InGa₃Al₄P₈ [R3m, no. 160] was studied in MACE-MPA-0 (machine-learned potential), where its formation enthalpy equals -0.5 eV atom⁻¹.
VRh₂Ir [Ama2, no. 40] was studied in DFT-HSE06, where its density of states N(E) averaged over approximately E_F ± 0.2 eV equals 0.395 states/eV per atom.
Within DFT-r2SCAN, LuO₃ [Cmcm, no. 63] (biaxially strained by -2% in the (001) plane) is found to have a maximum distance from Lu to its first-shell neighbors of 2.226 Å and a perpendicular strain ε_⊥ along the (001) normal of 1.786 %.
Experimentally, NbO2 (I41/a) has a volume of 11.68 Å³/atom (diffraction). Within DFT-HSE06, rutile NbO₂ [P4₂/mnm, no. 136] is found to have an average volume per atom of 12 Å^3/atom.
Within vdW-DF3-opt1, CsRbTeF6 [P3] (remark: doubtful: it relaxed to a cell whose proportions differ from the given one's by over 8%) is found to have an average volume per atom of 18 Å^3/atom.
SrCaLi₂P₂ [P3̄m1, no. 164] was studied in PET-OMAD-S (machine-learned potential), where its bulk modulus B equals 47 GPa.
chalcopyrite AuInTe₂ was studied in r²SCAN+rVV10 (remark: doubtful: it includes the strain energy of another functional's geometry), where its formation enthalpy equals -0.3 eV atom⁻¹.
Within optB88-vdW, WHf₃S₈ [P6̄m2, no. 187] is found to have a formation enthalpy of -1.4 eV atom⁻¹.
Pd₄Ge [Cmmm, no. 65] was studied in DFT-PBEsol (remark: without LO-TO splitting), where its highest-frequency Γ mode without LO–TO splitting equals 249 1/cm.
Experimentally, Te (P3221) at ambient pressure has a transverse speed of sound of 1.41 km/s (polycrystal, 98% dense, ultrasonic pulse-echo). Experimentally, Te (hexagonal, P3121) at ambient pressure has a Poisson's ratio of 0.33 and a longitudinal speed of sound of 2610 m/s, or 2.61 km/s (293 K). Experimentally, Te (trigonal, P3121) at ambient pressure has a C44 of 31.4 GPa (single crystal) and a Debye temperature of 153 K. Te [P3₁21, no. 152] (under 1 GPa pressure) was studied in DFT-PBEsol, where its elastic tensor component C44 equals 52.34 GPa, its Hill-averaged Poisson ratio equals 0.248, its longitudinal wave velocity of the polycrystalline aggregate equals 3.421 km/s, its aggregate shear-wave velocity V_S equals 1.980 km/s and its Debye temperature from elastic wave velocities equals 207.9 K.
HfCuSi₂ [P4/nmm, no. 129] was studied in MS-B86bl, where its average volume per atom equals 15 Å^3/atom.
MgTiZnGa [Pmmm] was studied in SCAN+rVV10, where its density of states N(E) averaged over approximately E_F ± 0.2 eV equals 0.431 states/eV per atom and its average Fermi velocity equals 4.624 10⁵ m/s.